Within DFT (PBE), HfZrSe4 (Pc) (-1% biaxial strain in the (010) plane) is found to have an energy relative to the unstrained cell of 2.056 meV/atom and a mean in-plane stress, positive in tension of -1.321 GPa.

ordered WSe$_{0.25}$S$_{1.75}$ (Cm, #8) (biaxially strained by -2% in the (100) plane) was studied in r2SCAN+D3(BJ), where its volume equals 18 Å³ per atom.

Within DFT (PBEsol), ScInN2 (R-3m) (+1.5% biaxial strain in the (0001) plane) is found to have a strain normal to the (0001) plane of -0.851 %.

Within DFT-LDA, ordered Ge$_{0.625}$Si$_{0.375}$ (R3m, #160) (biaxially strained by -1.5% in the (0001) plane) (remark: doubtful: the gap is so narrow that the bands may be crossed or inverted) is found to have a calculated smallest direct gap of 0.737 eV.

Within HSEsol, InGaO3 (R32) is found to have a calculated band gap of 2.9 eV. Experiment gives InGaO3 (β-Ga2O3 type, C2/m) a band gap of 3.3 eV (approximate).

spinel Ga$_{2}$CdO$_{4}$ (biaxially strained by +1% in the (001) plane) was studied in DFT (PBEsol), where its energy relative to the unstrained cell equals 0.808 meV/atom and its mean in-plane stress, positive in tension equals 1.330 GPa.

PbSbAsO$_{6}$ (P$\bar{3}$1c, #163) (biaxially strained by -2.4% in the (0001) plane) was studied in DFT-LDA, where its volume equals 13 Å³ per atom.

Within Tersoff (force field), ordered Si$_{0.5}$Ge$_{0.5}$ (Ama2, #40) (uniaxially strained by -0.8% along [100]) is found to have an energy relative to the unstrained cell of 0.616 meV/atom and a uniaxial stress, positive in tension of -1.151 GPa.

Within PBE+D3(BJ), TiPbBr$_{6}$ (R3, #146) is found to have a calculated smallest direct gap of 1.435 eV.

MnCoF4 (Cmmm) (+1.6% uniaxial strain along [100]) was studied in DFT (PBE), where its magnetic moment equals 0.3 μB per atom.

Within TPSS, NaAs (P2$_{1}$2$_{1}$2$_{1}$, #19) is found to have a hole mass (harmonic mean over directions) of 0.631 m_e.

Within DFT (PBEsol), Na2FeCdAs2 (P-4m2) (spins alternating (110) planes) is found to have a calculated band gap of 0.0 eV.

Within DFT (PBE), SnAg (R$\bar{3}$m, #166) is found to have a density of states within about 0.2 eV of the Fermi level of 0.327 states/eV per atom.

ordered In$_{0.5}$Ga$_{0.5}$Sb (P3m1, #156) was studied in DFT (PBEsol) (remark: doubtful: the k-mesh, or the interpolation on it, may be too coarse), where its shear modulus (Hill average) equals 23.98 GPa, its Young's modulus (Hill average) equals 61.27 GPa, its elastic constant C11 equals 79.66 GPa, its elastic constant C12 equals 31.02 GPa, its elastic constant C44 equals 19.37 GPa and its Poisson's ratio (Hill average) equals 0.278.

Sr$_{6}$CN$_{2}$Te (P4/mmm, #123) (external pressure of 6 GPa) was studied in PET-OMAD-S (machine-learned potential), where its volume equals 23 Å³ per atom.

Within revTPSS, NbHfCSi (R3m, #160) is found to have a density of states within about 0.2 eV of the Fermi level of 0.732 states/eV per atom and a mean Fermi velocity of 3.299 10⁵ m/s.

Within DFT (PBE), RhSi (P2$_{1}$/c, #14) (-2.25% (001) biaxial strain, out-of-plane dimension fixed) is found to have a density of states within about 0.2 eV of the Fermi level of 0.087 states/eV per atom and a mean in-plane stress, positive in tension of -13.60 GPa.

Nb$_{2}$VCN$_{2}$ (I4mm, #107) was studied in DFT-LDA, where its density of states within about 0.2 eV of the Fermi level equals 0.727 states/eV per atom and its largest spin moment on one atom equals 0.000 μB.

AlInZn$_{3}$O$_{6}$ (R3m, #160) (uniaxially strained by +1% along [0001]) was studied in PET-MAD-S 1.6 (machine-learned potential), where its lowest optical phonon at the zone centre (negative if imaginary) equals 55.36 cm⁻¹.

W2VSi3 (Cm) was studied in WC, where its calculated band gap equals 0.0 eV.

VCsBr$_{3}$ (P6$_{3}$/mmc, #194) was studied in PET-OMat-S+D3(BJ) (machine-learned potential), where its volume equals 32 Å³ per atom. Experimentally, it has a volume of 31.36 Å³/atom (diffraction).

Re$_{3}$B (Cmcm, #63) (external pressure of 20 GPa) was studied in r2SCAN meta-GGA, where its lattice constant a equals 2.855 Å, its lattice constant b equals 9.217 Å, its lattice constant c equals 7.172 Å, its density equals 20.04 g/cm³, its mean distance to the nearest neighbour equals 2.199 Å and its shortest distance from Re to its first shell of neighbours equals 2.186 Å. Experiment gives Re3B (Cmcm) a = 2.89, b = 9.313, c = 7.258 Å (diffraction, on the paper's own axes). Experiment gives Re3B (Cmcm) at ambient pressure a density of 19.355 g/cm³ (X-ray).

Cr$_{2}$OTeI$_{2}$ (Pmm2, #25) was studied in r2SCAN meta-GGA, where its magnetic moment equals 1.0 μB per atom.

Within MACE-MPA-0 (machine-learned potential), TaGaBa$_{2}$O$_{6}$ (P4/mmm, #123) (biaxially strained by +2.4% in the (100) plane) is found to have a volume of 14 Å³ per atom.

ordered W$_{0.75}$Mo$_{0.25}$S$_{2}$ (Pmm2, #25) was studied in PBE+D3(BJ), where its longest distance from Mo to its first shell of neighbours equals 2.407 Å.

ordered Si$_{1.5}$Ge$_{1.5}$N$_{4}$ (R3, #146) (uniaxially strained by +1.5% along [0001]) was studied in DFT (PBEsol) (remark: doubtful), where its hole mass (harmonic mean over directions) equals 1.292 m_e.

Bi$_{2}$Pt$_{8}$Te (P4/mmm, #123) was studied in DFT (PBEsol), where its volume equals 18 Å³ per atom.

Within CHGNet 0.3.0 (machine-learned potential), B2 CsI (external pressure of 8 GPa) is found to have a volume of 37 Å³ per atom. In the lab, CsI (Pm-3m) at ambient pressure shows a volume of 47.62 Å³/atom (diffraction).

Within BLYP, NaSbTe$_{2}$ (R$\bar{3}$m, #166) is found to have a volume of 35 Å³ per atom.

K₆ZnSe₄ (No. 186) (-0.75% biaxial strain parallel to (0001)) was studied in r2SCAN meta-GGA, where its strain normal to the (0001) plane equals 0.799 %.

Within DFT (PBE), LaYAl2O6 (P-3m1) is found to have a volume of 13 Å³ per atom.

Within RPBE, LaYO3 (P-3m1) (+3.6% biaxial strain in the (0001) plane) is found to have an energy relative to the unstrained cell of 24.48 meV/atom and a mean in-plane stress, positive in tension of 6.673 GPa.